First-principles data

formula; space group; system; method; remark; calculated E_gap [eV]; experiment
tetragonal PbHgSeTe; P4/mmm; -; SCAN; -; 0.00; -
hexagonal ordered Ta₀.₅Nb₀.₅N; P6̄; strained +2.25% in shear between [112̄0] and [11̄00]; GGA-PBE; -; 0.00; -
monoclinic ordered Mg₀.₅Hg₀.₅Te₅; C2/m; -; GGA-PBEsol; -; 0.00; -
orthorhombic Sn₂ZrTiO₆; Pmm2; under uniaxial strain of +1% in the [001] direction; HSE03; doubtful: the step to a band edge, which was taken from another method's bands, may not hold here; 2.59; -
monoclinic Zn₄Se₂STe; Pm; +1.5% (010) biaxial strain, out-of-plane dimension fixed; HSE06@PBE; -; 1.53; -
trigonal Cu₂InScO₄; P3̄m1; lattice fixed to that of Cu₂InAlO₄; DFT-LDA; -; 0.81; -
2H-GaP; -; under uniaxial strain of +1.5% in the [11̄00] direction; WC; -; 1.12; GaP (P63mc): band gap = 2.19 eV (nanostructure, film, 10 K, photoluminescence excitation)
hexagonal RuIr; P6̄m2; -2% isotropic strain within the (0001) plane; rev-vdW-DF2; -; 0.00; -
Cu2Ag5In3; Pm; at 3 GPa; PBE+D3; -; 0.00; -
orthorhombic BaI₂; Pnma; -; HSE06@PBE; -; 4.16; -
NiBN2; P-6m2; on the lattice of FeBN2; GGA-PBE; -; 0.00; -
beta-FeB; Pnma; +1% isotropic strain within the (001) plane; GGA-PBE; -; 0.00; unstrained FeB (Pnma): band gap = 0 eV (a metal, no gap)
SnGe4SiN8; Pm; -0.8% uniaxial strain along [100]; GGA-PBEsol; -; 1.91; -
Li2TaNbO6; Amm2; +3% biaxial strain in the (100) plane; HSE06@PBE; -; 5.44; -
WMoS4; -; sheet, +3% uniaxial strain in its plane, at right angles to a shortest lattice vector, other dimensions held; PW91; -; 1.57; -
tetragonal LiCuBr₂; P4̄m2; +1.5% isotropic strain within the (001) plane; GW (G0W0@PBE); -; 3.09; -
FeB-type HfSi; -; -3% isotropic strain within the (001) plane; GGA-PBEsol; -; 0.00; -
hexagonal BiNbC₂; P6₃mc; at a pressure of 1 GPa; DFT-LDA; -; 0.24; -
Be; P63/mmc; -; optB86b-vdW; -; 0.00; band gap = 0 eV (a metal, no gap)
cubic Si₃As₄; I4̄3d; -; HSE06+D3(BJ); -; 0.00; -
orthorhombic Cs₂PbSnI₆; Pmc2₁; +1.5% isotropic strain within the (001) plane; HSE06@PBE; -; 2.65; Cs2PbSnI6 (alloy, Pnma): band gap = 1.35 eV (film, optical absorption onset)
LiF; Fm-3m; -; GW (G0W0@PBEsol); -; 13.74; band gap = 13.6 eV (NaCl structure)
InGaAs2; P3m1; +0.8% biaxial strain in the (0001) plane; PBEsol+D3; -; 0.00; Ga0.5In0.5As (alloy): band gap = 0.8 eV (polycrystal, 100 K, direct, n = 5e16 to 2.5e18 cm-3, photoconductivity)
cubic Fe; Im3̄m; AFM, alternating (001) planes; rSCAN; -; 0.00; Fe (Im-3m): band gap = 0 eV (a metal, no gap)